Computed values

compound; space group; case; method; remark; theoretical band gap [eV]; measured
hexagonal Zn2SSe; #186; -; GW (G0W0 from HSE06); -; 3.16; -
tetragonal CuInSiS4; #82; -; r²SCAN; -; 1.84; -
tetragonal YAl2Ga2; #139; -; HSE; -; 0.00; -
tetragonal Ag2InBS4; #82; -; QSGW; -; 2.67; -
trigonal HgCd3STe3; #156; -; r²SCAN; -; 0.25; -
tetragonal Hf2Si3C5; #119; -; HSE; doubtful; 0.43; -
KBiO2; C2/c; +2% biaxial strain in the (010) plane; B1WC; -; 2.76; -
orthorhombic Rb2CdI3Cl; #71; -; EV93; -; 2.27; -
tetragonal NbF4; #139; -; HSE; -; 0.00; -
tetragonal InGaBi2; #115; lattice fixed to that of InGaSb2; HSE; -; 0.00; -
monoclinic La2Ga2Te3Se; #6; -; HSE; -; 0.93; -
rhombohedral GaAl4PSb4; #160; -; LDA; -; 0.21; -
tetragonal AlNiPt2; #123; -; HSE; -; 0.00; -
orthorhombic Al6NP5; #25; -; r2SCAN+D3(BJ)-ATM; -; 0.74; -
tetragonal Na2AlGaSe4; #82; -; GGA-PBEsol; -; 2.13; -
orthorhombic Ba2CuS3; #71; -; HSE12; -; 0.00; -
monoclinic Ti4Co7Ni; #10; at a pressure of 20 GPa; HSE03; -; 0.00; -
rhombohedral Ge3TeSe8; #166; lattice fixed to that of Sn3TeSe8; HSE; -; 0.00; -
orthorhombic SiSe2; #72; at a pressure of 4 GPa; GW (G0W0 from HSE06); -; 2.72; SiSe2 (phase not stated) at ambient pressure: band gap = 2.4 eV
bismuthinite (Bi2S3); #62; ε_biax = -0.75% in the (100) plane; sX-LDA; -; 1.67; unstrained Bi2S3 (orthorhombic, Pnma): band gap = 1.3 eV
chalcopyrite MgSiP2; I-42d; -; r2SCANh; -; 2.09; band gap = 2.34 eV (chalcopyrite, UV-vis-NIR transmittance)
InAlP2; I-42d; -; LAK; -; 2.40; In0.5Al0.5P (zincblende random alloy, F-43m): smallest direct gap = 2.6 eV (film, low-temperature optical absorption)
orthorhombic ScYN2; #59; lattice fixed to that of ScInN2; r²SCAN; -; 0.24; -
Na4AuIBrCl; P2/m; -; HSE; -; 2.88; -
rhombohedral Sc2In2AlN5; #160; at a pressure of 4 GPa; DD-r2SCANH; -; 3.14; -
cubic LiNbOsSi; #216; -; HSE03; -; 0.63; -
SnSi3; R-3m; on the lattice of GeSi3; r2SCAN+rVV10; -; 0.00; -
tetragonal Hf3SnO8; #121; -; optB86b-vdW; -; 3.61; -
tetragonal PbSe; #129; -; HISS; -; 0.74; PbSe (cubic, Fm-3m): band gap = 0.28 eV (298 K)
B3 AlSb; -; (001)-plane biaxial strain: -3.6%, cell clamped out of plane; HLE17; -; 1.86; unstrained AlSb (F-43m): band gap = 1.68 eV (27 K)
antifluorite Na2O; -; -; HSE; -; 3.50; -
ilmenite-type LiNbO3; -; ε_biax = +1% in the (0001) plane; AM05; -; 3.88; unstrained LiNbO3 (trigonal, R3c): band gap = 4.2 eV (single crystal)